DFT results

Ta2AsP (space group Imm2), Ge substituting for P, 1 in 9
functional: PBE
remark: doubtful: the average over energy may be far from the value at the Fermi level itself, and can even change the other way
density of states within about 0.4 eV of the Fermi level: 0.224 states/eV per atom

AlCuGeSe4 (space group I-4), Hg atom occupying an Al lattice site, site fraction 1/5
functional: MACE-MPA-0 (machine-learned potential)
substitution energy: 2.03 eV

AlIn4P5 (space group Cm)
functional: HSE06
calculated widest gap near the Fermi level: 1.903 eV
calculated gap between filled and empty levels: 1.903 eV
measured: Al0.2In0.8P (P63mc): band gap 1.8 eV (nanostructure, 300 K, broad cathodoluminescence peak assigned to the shell)

IrPtO4 (space group P-421m)
functional: SevenNet-0 (machine-learned potential)
lowest optical phonon at the zone centre (negative if imaginary): 100.1 cm⁻¹

Zn4SiGe3N8 (space group P1)
functional: LDA
mean electron mass: 0.24 m_e

ZrSiTe (space group P4/nmm), (100) surface, 5.5 Å film
functional: PBEsol
surface energy: 1.64 J/m2

SnSi2Ge3 (space group I-4m2), (100) surface, H-terminated 8.2 Å slab
functional: GLLB-SC
calculated band gap: 1.42 eV

B4 magnesia, (11-20) surface, film thickness 9.9 Å
functional: HSE06
calculated smallest direct gap: 4.649 eV
measured: bulk MgO (Fm-3m): band gap 7.7 eV (approximate)

TiGeSi (space group Fdd2), Zr atom occupying a Ti lattice site, dopant: Zr, 12.5%
functional: r²SCAN
lattice constant a: 4.946 Å
lattice constant b: 8.696 Å
lattice constant c: 8.491 Å
mean distance from the doped site to its 10 nearest neighbours: 2.800 Å
change in volume per atom: 2.217 %

Ti3ZrN4 (space group C2/m), (010) surface, film thickness 6.1 Å
functional: PBE
work function: 3.09 eV

Cu2Co (space group P-3m1), (0001) surface, film thickness 6.3 Å
functional: PBEsol
net moment: 0.53 μB/atom

In8CuCoPd2 (space group P422)
functional: r²SCAN
remark: doubtful: it includes the strain energy of another functional's geometry
energy of formation: -0.19 eV/atom

Ga3Zr (space group I4/mmm), (100) surface, film thickness 5.9 Å
functional: PBE
work function: 4.05 eV

IrCo (space group P4/mmm)
functional: PBE
remark: doubtful: the cell and its end members may not have kept one structure
energy of mixing from Ir and Co in the Fm-3m structure: 22.41 meV/atom

Sn2TiS6 (space group P-3m1), Sb atom occupying a Ti lattice site, site fraction 1/4
functional: vdW-DF2
remark: doubtful: the moment doesn't fit the electron count, so bands are partly filled on this k-mesh
net spin moment of the cell: 0.549 μB
largest spin moment on one atom: 0.056 μB

KCsH2F4 (space group I422), neutral K antisite on the Cs site, biaxial ε∥ = -1.5% on (001), 32 atoms/cell
functional: HSE06@PBE
calculated widest gap near the Fermi level: 8.708 eV
calculated gap between filled and empty levels: 8.708 eV

Ga2Ag2ZrSr (space group Imm2), (100) surface, film thickness 4.3 Å
functional: PBE
mean distance to the nearest neighbour: 2.799 Å
distance between the film's outermost nuclei: 3.215 Å
shortest distance between two atoms: 2.649 Å

ZnMgO2 (space group P3m1)
functional: HSE06@PBE
calculated widest gap near the Fermi level: 3.394 eV
calculated gap between filled and empty levels: 3.394 eV
measured: ZnMgO2 (alloy, P63mc): band gap 4.5 eV (film)

GeSi4 (space group C2/m), neutral Si-site vacancy (site 2 of 4), 30 atoms per supercell
functional: r²SCAN
remark: doubtful: the moment doesn't fit the electron count, so bands are partly filled on this k-mesh
net spin moment of the cell: 0.676 μB
largest spin moment on one atom: 0.146 μB

Zr2HfN3 (space group P-3m1), (10-10) surface, film thickness 11.1 Å
functional: optB86b-vdW
work function: 4.00 eV

Al2InN3 (space group Cm), neutral Al-site vacancy (site 2 of 4), 36 atoms per supercell
functional: PBE
mean outward shift of the defect site's first shell of neighbours: 0.257 Å
largest shift of a host atom: 0.278 Å

Nb2Ta2C3 (space group Cm)
functional: PBEsol
volume: 12.2 Å³/atom

AlScYN3 (space group P3m1), (11-20) surface, film thickness 9.5 Å
functional: r²SCAN
ionization energy: 3.24 eV

InSc2N3 (space group I4/mmm), neutral Sc-site vacancy, 30-atom simulation cell, with respect to the elemental phases
functional: PBE
defect formation energy: 8.75 eV